DFT results

Rb2SiH6 (Fm-3m), on the lattice of Cs2SiH6 | DFT (PBEsol) (remark: without LO-TO splitting) | highest zone-center phonon frequency: 1719 cm⁻¹ [observed: unstrained Rb2SiH6 (Fm-3m): highest zone-centre phonon = 1742 cm⁻¹ (powder, Raman)]
ordered Rb0.5Na0.5HCl2 (I422) | DFT (PBEsol) (remark: without LO-TO splitting) | highest zone-center phonon frequency: 1007 cm⁻¹
ordered Cd0.2Zn0.8S0.6Te0.4 (R3m) | r2SCAN meta-GGA (remark: without LO-TO splitting) | highest zone-center phonon frequency: 331 cm⁻¹
ordered Ag2AuTa0.5Nb0.5S4 (P-4m2), -3% biaxial strain in the (001) plane, other dimensions held | SevenNet-0+D3(BJ) (machine-learned potential) (remark: without LO-TO splitting) | highest zone-center phonon frequency: 367 cm⁻¹
wurtzite zinc(II) oxide | PET-OMAD-S+D3(BJ) (machine-learned potential) (remark: without LO-TO splitting) | highest zone-center phonon frequency: 539 cm⁻¹ [observed: highest zone-centre phonon = 551.7 cm⁻¹ (single crystal, 10 K, inelastic neutron scattering)]
3R-tungsten diselenide | rVV10 (remark: without LO-TO splitting) | highest zone-center phonon frequency: 287 cm⁻¹ [observed: WSe2 (P63/mmc): highest zone-centre phonon = 310 cm⁻¹ (resonant Raman scattering)]
OsGa3 (P42/mnm), at 9 GPa | r2SCAN meta-GGA (remark: without LO-TO splitting) | highest zone-center phonon frequency: 337 cm⁻¹
Ba5Sb2OTe (P4/mmm), on the lattice of Ba5Sb2OSe | MACE-MPA-0 (machine-learned potential) (remark: without LO-TO splitting) | highest zone-center phonon frequency: 195 cm⁻¹
FrRbTiCl6 (F-43m), on the lattice of FrCsTiCl6 | PET-MAD-S 1.6 (machine-learned potential) (remark: without LO-TO splitting) | highest zone-center phonon frequency: 321 cm⁻¹
MgMoRu2 (P4/mmm) | DFT (PBEsol) (remark: without LO-TO splitting) | highest zone-center phonon frequency: 335 cm⁻¹
niobium indium carbide MAX phase | HSE06 hybrid DFT (remark: without LO-TO splitting) | highest zone-center phonon frequency: 652 cm⁻¹
YScRuAg (P4mm) | PET-MAD-S 1.6 (machine-learned potential) (remark: without LO-TO splitting) | highest zone-center phonon frequency: 260 cm⁻¹